{"formula": "BaCa6", "sg": "R-3", "xc": "PET-OMat-S (machine-learned potential)", "remark": "without LO-TO splitting", "highest zone-center phonon frequency [cm-1]": 140}
{"formula": "Ag1 Pd2 Zn1", "sg": "P4/mmm, no. 123", "case": "P4/mmm starting geometry", "xc": "DFT-LDA", "remark": "without LO-TO splitting", "highest zone-center phonon frequency [cm-1]": 230}
{"formula": "carborundum (SiC)", "sg": "P3m1, no. 156", "xc": "DFT (PBEsol)", "remark": "without LO-TO splitting", "highest zone-center phonon frequency [cm-1]": 922, "measured": "SiC (3C (zinc blende), F-43m): highest zone-centre phonon = 797.5 cm⁻¹ (292 K, FTIR reflectance)"}
{"formula": "Pu1 Rh3", "sg": "Pm-3m, no. 221", "xc": "DFT (PBEsol)", "remark": "without LO-TO splitting", "highest zone-center phonon frequency [cm-1]": 178}
{"formula": "Fe1 Pb2 Rh4 Zn1", "sg": "P4/mmm, no. 123", "xc": "MACE-MPA-0 (machine-learned potential)", "remark": "without LO-TO splitting", "highest zone-center phonon frequency [cm-1]": 177}
{"formula": "S1 Se2 Te3 Zn6", "sg": "Pmm2, no. 25", "xc": "PET-OMAD-S (machine-learned potential)", "remark": "without LO-TO splitting", "highest zone-center phonon frequency [cm-1]": 290}
{"formula": "C6H2F4O2", "sg": "P21/c, no. 14", "case": "+3% isotropic strain within the (010) plane", "xc": "HSE06+D3(BJ)", "remark": "without LO-TO splitting", "highest zone-center phonon frequency [cm-1]": 3552}
{"formula": "In3 La2 Zn5", "sg": "P-4m2, no. 115", "xc": "DFT (PBEsol)", "remark": "without LO-TO splitting", "highest zone-center phonon frequency [cm-1]": 209}
{"formula": "Fe6Co", "sg": "R-3m", "xc": "MACE-MPA-0 (machine-learned potential)", "remark": "without LO-TO splitting", "highest zone-center phonon frequency [cm-1]": 253}
{"formula": "As7 Ga5 In2", "sg": "R3m, no. 160", "xc": "PET-OMat-S+D3(BJ) (machine-learned potential)", "remark": "without LO-TO splitting", "highest zone-center phonon frequency [cm-1]": 266}
{"formula": "Bi2 Hf6 Hg1", "sg": "P-62m, no. 189", "xc": "SevenNet-l3i5 (machine-learned potential)", "remark": "doubtful: it relaxed to a cell whose proportions differ from the given one's by over 8%; without LO-TO splitting", "highest zone-center phonon frequency [cm-1]": 140}
{"formula": "Lu1 N3 W1", "sg": "R3c, no. 161", "xc": "PET-OMat-S (machine-learned potential)", "remark": "without LO-TO splitting", "highest zone-center phonon frequency [cm-1]": 932}
{"formula": "Ga2 N1 Ti6", "sg": "Fm-3m, no. 225", "xc": "DFT (PBEsol)", "remark": "without LO-TO splitting", "highest zone-center phonon frequency [cm-1]": 591}
{"formula": "Mo5 Nb1 W3", "sg": "Imm2, no. 44", "xc": "PET-OMat-S (machine-learned potential)", "remark": "without LO-TO splitting", "highest zone-center phonon frequency [cm-1]": 267}
{"formula": "Zr3TiSb4", "sg": "P3m1", "xc": "SevenNet-l3i5 (machine-learned potential)", "remark": "without LO-TO splitting", "highest zone-center phonon frequency [cm-1]": 216}
{"formula": "ordered InI0.5Br0.5", "sg": "C2/m, no. 12", "xc": "PET-OMAD-S+D3(BJ) (machine-learned potential)", "remark": "without LO-TO splitting", "highest zone-center phonon frequency [cm-1]": 208}
{"formula": "Sb1 Sc2 Se1", "sg": "R-3m, no. 166", "xc": "DFT (PBEsol)", "remark": "without LO-TO splitting", "highest zone-center phonon frequency [cm-1]": 244}
{"formula": "Li2 S1 Sn1 Te2", "sg": "P3m1, no. 156", "xc": "MACE-MPA-0 (machine-learned potential)", "remark": "without LO-TO splitting", "highest zone-center phonon frequency [cm-1]": 248}
{"formula": "Mo3 Ni1 Rh2", "sg": "P-6m2, no. 187", "xc": "HSE06 hybrid DFT", "remark": "without LO-TO splitting", "highest zone-center phonon frequency [cm-1]": 247}
{"formula": "C10H2I2O2S2", "sg": "P21/c, no. 14", "case": "external pressure of 6 GPa", "xc": "rVV10", "remark": "without LO-TO splitting", "highest zone-center phonon frequency [cm-1]": 3153}
{"formula": "ScPdGa", "sg": "P-6m2", "xc": "r2SCAN meta-GGA", "remark": "without LO-TO splitting", "highest zone-center phonon frequency [cm-1]": 229}
{"formula": "As1 Cs1 Na2", "sg": "R3m, no. 160", "xc": "MACE-MPA-0 (machine-learned potential)", "remark": "without LO-TO splitting", "highest zone-center phonon frequency [cm-1]": 199}
{"formula": "KHfS2", "sg": "R-3m", "xc": "DFT-LDA", "remark": "without LO-TO splitting", "highest zone-center phonon frequency [cm-1]": 346}
{"formula": "Ir1 La1 Pd1 Sb2", "sg": "P4/nmm, no. 129", "xc": "SevenNet-0 (machine-learned potential)", "remark": "without LO-TO splitting", "highest zone-center phonon frequency [cm-1]": 190}